First-principles data

Hg2Zn2STe3 (space group P3m1)
functional: Stillinger-Weber (force field)
volume: 28.7 Å³ per atom

AlIn2Sb3 (space group Cm)
functional: SevenNet-0 (machine-learned potential)
volume: 34.4 Å³ per atom

SnGeSi8 (space group Imm2)
functional: WC
volume: 21.9 Å³ per atom

AuBiF6 (space group Fm-3m)
functional: DFT-PBEsol
volume: 20.3 Å³ per atom

Pt3Se4Te2 (space group Cm), at p = 6 GPa
functional: rev-vdW-DF2
volume: 20.3 Å³ per atom

Ni2Pt3Fe2 (space group R3m)
functional: DFT-PBEsol
volume: 13.0 Å³ per atom

Ni6Co2FeMn3 (space group Pmm2)
functional: MACE-MPA-0 (machine-learned potential)
volume: 11.5 Å³ per atom

AuNi3 (space group P6_3/mmc)
functional: DFT-PBEsol
volume: 12.1 Å³ per atom

Co4Pt5Zn (space group P4/mmm)
functional: DFT (LDA)
volume: 12.8 Å³ per atom

rock-salt GaTe, +1% [110] uniaxial strain
functional: PET-OMat-S (machine-learned potential)
volume: 26.1 Å³ per atom
measured: unstrained GaTe (C2/m): volume = 29.94 Å³/atom (diffraction)

CrLi2NaO4 (space group I-42m), at p = 7.5 GPa
functional: DFT-PBEsol
volume: 9.9 Å³ per atom

Sc3Te4 (space group I-43d)
functional: MACE-MPA-0 (machine-learned potential)
volume: 26.2 Å³ per atom

V2KS2O (space group P4/mmm)
functional: DFT (r2SCAN)
volume: 18.1 Å³ per atom

BiLa2AsO4Te2 (space group Amm2)
functional: SevenNet-l3i5 (machine-learned potential)
volume: 20.8 Å³ per atom

Hf2SnCa3O9 (space group P4/mmm), at p = 1.5 GPa
functional: DFT-PBEsol
volume: 13.2 Å³ per atom

Ti5Al2C3 (space group R-3m), -2% biaxial strain in the (11-20) plane
functional: DFT (r2SCAN)
volume: 12.7 Å³ per atom

W3Ta2N5 (space group Amm2), +1% (001) biaxial strain
functional: DFT-PBEsol
volume: 10.5 Å³ per atom

AlAu2Mg (space group Fm-3m)
functional: DFT (LDA)
volume: 16.0 Å³ per atom

NbTa5 (space group P-3m1)
functional: DFT (r2SCAN)
volume: 18.1 Å³ per atom

C14H4S12 (space group P-1)
functional: r2SCAN+D3(BJ)-ATM
volume: 15.3 Å³ per atom
measured: volume = 15.67 Å³/atom (292 K, diffraction)

AlAuO2 (space group Pna2_1)
functional: DFT (r2SCAN)
volume: 13.8 Å³ per atom

Cd3Mg2SSe4 (space group Imm2)
functional: DFT-PBEsol
volume: 26.7 Å³ per atom

SC16 GaAs (space group Pa-3), +2% uniaxial strain along [110]
functional: hybrid DFT (HSE06)
volume: 21.4 Å³ per atom
measured: unstrained GaAs (F-43m): volume = 22.59 Å³/atom (diffraction)

Cd5Zn3Rb2P2As4 (space group Fmm2)
functional: DFT-PBEsol
volume: 23.8 Å³ per atom

Al2Mn3Si (space group Cmmm)
functional: PET-OMat-S (machine-learned potential)
volume: 12.6 Å³ per atom

NbS2 (space group R-3m)
functional: GFN1-xTB (tight binding)
volume: 16.1 Å³ per atom

Cd6TiO8 (space group Fm-3m), at 4 GPa
functional: DFT-PBEsol
volume: 13.0 Å³ per atom

Ga2AlTi6N3 (space group C2/m), ordered C2/m structure with 67% unlike-atom pairs
functional: DFT (r2SCAN)
volume: 13.0 Å³ per atom

MoHf5C6 (space group C2/m)
functional: DFT-PBEsol
volume: 11.8 Å³ per atom

Al6RuRh5 (space group Cmmm)
functional: SevenNet-l3i5 (machine-learned potential)
volume: 13.5 Å³ per atom

Ti2Co3Ag2 (space group R3m)
functional: DFT (r2SCAN)
volume: 14.5 Å³ per atom

NbHfSrNaO6 (space group P4_2/mmc)
functional: hybrid DFT (HSE06)
volume: 13.0 Å³ per atom